| formula | symmetry | case | theory | remark | result | experiment |
|---|---|---|---|---|---|---|
| orthorhombic PtPdGe₂ | Pmn2₁ | - | optB88-vdW | - | DOS within ~0.2 eV of EF 0.284 states/eV per atom | - |
| cubic InS | Fm3̄m | - | PBE+D3(BJ) | - | average volume per atom 22.2 A^3/atom | InS (Pnnm): volume 23.29 Å³/atom (diffraction) |
| trigonal Au₂NaClBr₂ | P3m1 | under an applied pressure of 0.5 GPa | HSE03 | - | calculated Eg (direct) 0.843 eV | - |
| tetragonal Rb₃CrBr₆ | I4/mmm | under an applied pressure of 8 GPa | AM05 | - | highest spin magnetic moment among all atomic sites 2.686 μ_B | - |
| Ti3VO8 | C2/m | - | GGA-PBE | - | net magnetization 0.08 μB/atom | - |
| monoclinic ordered YTa₀.₅Nb₀.₅O₄ | C2 | (010) biaxial strain, ε = -1.2% | GGA-PBE | doubtful | average electron effective mass 2.13 m_0 | - |
| rhombohedral Ba₂BiTaO₆ | R3̄ | - | GGA-PBE | - | ρ_calc 7.831 g/cm3; mean nearest-neighbor separation 2.190 Å; a-axis length 6.141 Å; c 14.82 Å; d_min(Bi–any atom) 2.367 Å | - |
| trigonal Ga₃PAsSb | P3m1 | - | PET-OMat-S (machine-learned potential) | - | formation energy per atom -0.24 eV per atom | - |
| tetragonal ordered BaZr₀.₅Ti₀.₅O₃ | P4/mmm | (110) biaxial strain, ε = -0.5% | GGA-PBE | - | a-axis length 5.812 Å; c 4.129 Å; ρ_calc 6.069 g/cm3; mean nearest-neighbor separation 2.195 Å; shortest center-to-vertex distance in the Ti coordination polyhedron 1.981 Å; distance from Ti to its farthest first-shell neighbor 2.065 Å | - |
| ordered Sn₀.₅Ge₀.₅Bi₂Te₄ | - | free-standing 2D crystal | rSCAN | - | calculated Eg (direct) 1.066 eV | - |
| rhombohedral HgCd₃Zn₃Se₇ | R3m | - | PET-OMAD-S (machine-learned potential) | - | Voigt–Reuss–Hill shear modulus 19.46 GPa; E_VRH 52.18 GPa; single-crystal elastic constant C11 82.90 GPa; single-crystal elastic constant C12 39.50 GPa; single-crystal elastic constant C13 37.35 GPa; single-crystal elastic constant C33 98.03 GPa | - |
| tetragonal NbSiC₂ | P4̄m2 | - | GGA-PBE | - | resistivity–mean free path product in the basal plane 9.240 10⁻¹⁶ Ω m²; ρλ product along [001] 13.71 10⁻¹⁶ Ω m² | - |
| trigonal ZrSn₃Se₈ | P3̄m1 | - | r2SCAN meta-GGA | - | average electron effective mass 0.41 m_0 | - |
| WSeTe | - | free-standing 2D crystal, uniaxial Δa/a0 = +0.75%, with a the shortest lattice vector | Stillinger-Weber (force field) | without LO-TO splitting | highest phonon wavenumber at q = 0 (without LO–TO splitting) 343 cm-1 | - |
| tetragonal ordered Sr₀.₅Ca₀.₅ZrO₃ | P4/mmm | - | GGA-PBEsol | doubtful | directionally averaged hole effective mass (harmonic mean) 1.239 m_0 | - |
| monoclinic KNaMnSb | P2₁/m | - | GGA-PBE | - | average volume per atom 32.4 A^3/atom | - |
| monoclinic V₂Cr₂TlO₁₀ | C2/m | - | PBE+U | - | formation energy per atom -1.97 eV per atom | - |
| ZrN | P63/mmc | -0.75% uniaxial strain along [11-20] | DFT-LDA | - | DOS within ~0.2 eV of EF 0.260 states/eV per atom; strain energy Es 0.988 meV/atom; σ (uniaxial, tension positive) -3.445 GPa | - |
| monoclinic W₂Mo₂Ru₃Rh | Pm | - | PET-OMat-S (machine-learned potential) | - | average volume per atom 14.9 A^3/atom | - |
| tetragonal BaNi₂As₂ | I4/mmm | under an applied pressure of 20 GPa | MACE-MPA-0 (machine-learned potential) | - | average volume per atom 16.3 A^3/atom | - |
| rhombohedral MnFeCo₃Pd₃ | R3̄m | - | PET-OMat-S (machine-learned potential) | - | average volume per atom 13.2 A^3/atom | - |
| trigonal MgSiNSb | P3m1 | +2% [0001] uniaxial strain | revPBE | without LO-TO splitting | highest phonon wavenumber at q = 0 (without LO–TO splitting) 810 cm-1 | - |
| tetragonal BiRuO₃ | P4mm | - | rSCAN | doubtful: it includes the strain energy of another functional's geometry | formation energy per atom -0.97 eV per atom | - |
| zinc-blende AlAs | F4̄3m | -2.4% [001] uniaxial strain | GGA-PBE | - | average volume per atom 23.3 A^3/atom | unstrained AlAs (F-43m): volume 22.67 Å³/atom (diffraction) |
| dyscrasite (Ag₃Sb) | Pmm2 | - | DFT-LDA | - | DOS within ~0.2 eV of EF 0.288 states/eV per atom; mean Fermi speed 9.474 10⁵ m/s | - |
| trigonal Se | P3₁21 | - | GGA-PBE | - | directionally averaged hole effective mass (harmonic mean) 0.467 m_0; Voigt–Reuss–Hill shear modulus 6.40 GPa; E_VRH 15.66 GPa; single-crystal elastic constant C11 7.60 GPa; single-crystal elastic constant C12 2.52 GPa | hole mass 1.4 m_e (trigonal, density-of-states), shear modulus 6.46 GPa (gray), Young's modulus 24 GPa, C11 19.8 GPa (single crystal), C12 7.3 GPa (trigonal, single crystal, 298 K) |
| K2SnCl6 | P21/c | - | GGA-PBEsol | - | average electron effective mass 0.74 m_0 | - |
| Mg3CdGe2Si2N8 | P1 | on the lattice of Mg3ZnGe2Si2N8 | mBJ | - | directionally averaged hole effective mass (harmonic mean) 1.317 m_0 | - |
| hexagonal InBiS₂ | P6̄m2 | - | r2SCAN meta-GGA | doubtful: it includes the strain energy of another functional's geometry | formation energy per atom -0.15 eV per atom | - |
| orthorhombic Cr₂Sb₂Al₂O₉ | Pbam | - | PBE+U | - | highest spin magnetic moment among all atomic sites 2.900 μ_B | - |
| Pt2Zn3 | P63/mmc | on the lattice of Pt2Sn3 | GGA-PBE | - | calculated band-gap energy 0.00 eV | - |
| In2Al2N3P | Pmm2 | +0.75% biaxial strain in the (001) plane | PET-OMAD-S (machine-learned potential) | - | average volume per atom 14.9 A^3/atom | - |